First-principles data

wurtzite gallium(III) arsenide, -1.5% (11-20) biaxial strain by HSE06 => cell volume per atom 22.4 Å³ per atom; vs measured: unstrained GaAs (F-43m): volume = 22.59 Å³/atom (diffraction)
intermetallic Sc<sub>2</sub>ZrPt<sub>3</sub> (space group Immm) by SOGGA11 => density of states within about 0.2 eV of the Fermi energy 0.520 states/eV per atom
Heusler ZrNi<sub>2</sub>In (space group Fm-3m) by TM => calculated band gap 0.00 eV
chalcopyrite cadmium silicon phosphide by PBEsol => elastic modulus C<sub>44</sub> 54.43 GPa, highest phonon frequency at q = 0 for the cell used in the calculation 475.6 cm^-1, ν (Hill average) 0.290, longitudinal sound velocity v<sub>l</sub> (polycrystalline) 5.837 km/s, polycrystalline transverse sound velocity 3.175 km/s, Debye temperature Θ<sub>D</sub> from the average sound velocity 382.4 K; vs measured: Debye temperature = 282 K (chalcopyrite)
Sn2Ge3Si3 (space group Pm) by HSE06 => formation energy per atom 0.10 eV atom⁻¹
AlN (space group P42/mnm), +2% biaxial strain in the (110) plane by B3PW91 => calculated minimum direct energy gap 5.346 eV; vs measured: AlN (F-43m): smallest direct gap = 5.93 eV (film, spectroscopic ellipsometry)
magnesium cadmium sulfide MgCd<sub>4</sub>S<sub>5</sub> (space group R3m), -3.6% (11-20) biaxial strain by HSE06 => unit cell dimension a 4.060 Å, unit-cell parameter c 48.75 Å, density 4.386 g cm⁻³, average nearest-neighbor distance ⟨d<sub>NN</sub>⟩ 2.483 Å, d<sub>min</sub>(Cd–first shell) 2.509 Å, maximum first-shell Cd–neighbour separation r<sub>max</sub> 2.523 Å
intermetallic Nb<sub>3</sub>Ru<sub>6</sub>In<sub>2</sub>Ga (space group Immm) by r2SCAN => cell volume per atom 15.5 Å³ per atom